How well do first-principles methods describe RbCdSb (P4/nmm)?

### Lattice constant a
| source | value | notes |
|---|---|---|
| PBEsol | 4.836 Å | calculated |
| r2SCAN | 4.931 Å | calculated |
| expt. | 4.823 Å | single crystal, 100 K, single-crystal X-ray diffraction |

### Lattice constant c
| source | value | notes |
|---|---|---|
| PBEsol | 8.505 Å | calculated |
| r2SCAN | 8.529 Å | calculated |
| expt. | 8.549 Å | single crystal, 100 K, single-crystal X-ray diffraction |